oxovanadium(V) phosphate (P4/nmm), temperature: 300
functional: Boltzmann equation in PET-MAD, on a structure that the potential relaxed and DFT didn't
share of the lattice thermal conductivity that is tunnelling between modes at 300 K by the Boltzmann equation in a learned potential: 5.61 %
share of the heat-carrying phonons' scattering that is by four-phonon collisions at 300 K by the Boltzmann equation in a learned potential: 14.5 %
free path beyond which half of the heat is carried at 300 K by the Boltzmann equation in a learned potential: 8.2 nm
lattice thermal conductivity along a at 300 K by the Boltzmann equation in a learned potential: 9.92 W/(m K)
lattice thermal conductivity along b at 300 K by the Boltzmann equation in a learned potential: 9.92 W/(m K)
lattice thermal conductivity along c at 300 K by the Boltzmann equation in a learned potential: 0.96 W/(m K)

palladium platinum sulfide Pd₂PtS₃ (Cccm), temperature: 300
functional: Boltzmann equation in PET-MAD, on a structure that the potential relaxed and DFT didn't
share of the lattice thermal conductivity that is tunnelling between modes at 300 K by the Boltzmann equation in a learned potential: 0.76 %
share of the heat-carrying phonons' scattering that is by four-phonon collisions at 300 K by the Boltzmann equation in a learned potential: 8.2 %
free path beyond which half of the heat is carried at 300 K by the Boltzmann equation in a learned potential: 130.6 nm
lattice thermal conductivity along a at 300 K by the Boltzmann equation in a learned potential: 31.03 W/(m K)
lattice thermal conductivity along b at 300 K by the Boltzmann equation in a learned potential: 23.36 W/(m K)
lattice thermal conductivity along c at 300 K by the Boltzmann equation in a learned potential: 24.61 W/(m K)

sodium aluminum dioxide (R3̄m), temperature: 300
functional: Boltzmann equation in PET-MAD, on a structure that the potential relaxed and DFT didn't
share of the lattice thermal conductivity that is tunnelling between modes at 300 K by the Boltzmann equation in a learned potential: 1.14 %
share of the heat-carrying phonons' scattering that is by four-phonon collisions at 300 K by the Boltzmann equation in a learned potential: 6.9 %
free path beyond which half of the heat is carried at 300 K by the Boltzmann equation in a learned potential: 13.2 nm
lattice thermal conductivity along a at 300 K by the Boltzmann equation in a learned potential: 25.89 W/(m K)
lattice thermal conductivity along b at 300 K by the Boltzmann equation in a learned potential: 25.89 W/(m K)
lattice thermal conductivity along c at 300 K by the Boltzmann equation in a learned potential: 12.99 W/(m K)

Pt₄SrGe₆P₆ (R3̄), temperature: 300
functional: Boltzmann equation in PET-MAD, on a structure that the potential relaxed and DFT didn't
share of the lattice thermal conductivity that is tunnelling between modes at 300 K by the Boltzmann equation in a learned potential: 1.41 %
share of the heat-carrying phonons' scattering that is by four-phonon collisions at 300 K by the Boltzmann equation in a learned potential: 4.9 %
free path beyond which half of the heat is carried at 300 K by the Boltzmann equation in a learned potential: 140.3 nm
lattice thermal conductivity along a at 300 K by the Boltzmann equation in a learned potential: 13.70 W/(m K)
lattice thermal conductivity along b at 300 K by the Boltzmann equation in a learned potential: 13.70 W/(m K)
lattice thermal conductivity along c at 300 K by the Boltzmann equation in a learned potential: 14.24 W/(m K)

BaThTe3 (Pnma), temperature: 300
functional: Boltzmann equation in PET-MAD, on a structure that the potential relaxed and DFT didn't
share of the lattice thermal conductivity that is tunnelling between modes at 300 K by the Boltzmann equation in a learned potential: 13.00 %
share of the heat-carrying phonons' scattering that is by four-phonon collisions at 300 K by the Boltzmann equation in a learned potential: 14.0 %
free path beyond which half of the heat is carried at 300 K by the Boltzmann equation in a learned potential: 8.9 nm
lattice thermal conductivity along a at 300 K by the Boltzmann equation in a learned potential: 0.45 W/(m K)
lattice thermal conductivity along b at 300 K by the Boltzmann equation in a learned potential: 1.22 W/(m K)
lattice thermal conductivity along c at 300 K by the Boltzmann equation in a learned potential: 0.43 W/(m K)

hafnium(IV) silicate (I4₁/amd), temperature: 300
functional: Boltzmann equation in PET-MAD, on a structure that the potential relaxed and DFT didn't
share of the lattice thermal conductivity that is tunnelling between modes at 300 K by the Boltzmann equation in a learned potential: 1.86 %
share of the heat-carrying phonons' scattering that is by four-phonon collisions at 300 K by the Boltzmann equation in a learned potential: 3.4 %
free path beyond which half of the heat is carried at 300 K by the Boltzmann equation in a learned potential: 88.4 nm
lattice thermal conductivity along a at 300 K by the Boltzmann equation in a learned potential: 18.73 W/(m K)
lattice thermal conductivity along b at 300 K by the Boltzmann equation in a learned potential: 18.73 W/(m K)
lattice thermal conductivity along c at 300 K by the Boltzmann equation in a learned potential: 26.77 W/(m K)
measured: thermal conductivity = 13.3 W/(m K) (polycrystal, 97.6% dense, 303 K, laser flash and hot disk), thermal conductivity = 11 W/(m K) (polycrystal, 295 K)

zinc platinum oxide ZnPtO₃ (R3̄), temperature: 300
functional: Boltzmann equation in PET-MAD, on a structure that the potential relaxed and DFT didn't
share of the lattice thermal conductivity that is tunnelling between modes at 300 K by the Boltzmann equation in a learned potential: 2.81 %
share of the heat-carrying phonons' scattering that is by four-phonon collisions at 300 K by the Boltzmann equation in a learned potential: 12.7 %
free path beyond which half of the heat is carried at 300 K by the Boltzmann equation in a learned potential: 47.9 nm
lattice thermal conductivity along a at 300 K by the Boltzmann equation in a learned potential: 12.15 W/(m K)
lattice thermal conductivity along b at 300 K by the Boltzmann equation in a learned potential: 12.15 W/(m K)
lattice thermal conductivity along c at 300 K by the Boltzmann equation in a learned potential: 6.23 W/(m K)

holmium niobium oxide HoNb₃O₆ (Cm), temperature: 300
functional: Boltzmann equation in PET-OMat, on a structure that the potential relaxed and DFT didn't
share of the lattice thermal conductivity that is tunnelling between modes at 300 K by the Boltzmann equation in a learned potential: 0.84 %
share of the heat-carrying phonons' scattering that is by four-phonon collisions at 300 K by the Boltzmann equation in a learned potential: 3.1 %
free path beyond which half of the heat is carried at 300 K by the Boltzmann equation in a learned potential: 34.6 nm
lattice thermal conductivity along a at 300 K by the Boltzmann equation in a learned potential: 29.66 W/(m K)
lattice thermal conductivity along b at 300 K by the Boltzmann equation in a learned potential: 28.44 W/(m K)
lattice thermal conductivity along c at 300 K by the Boltzmann equation in a learned potential: 11.66 W/(m K)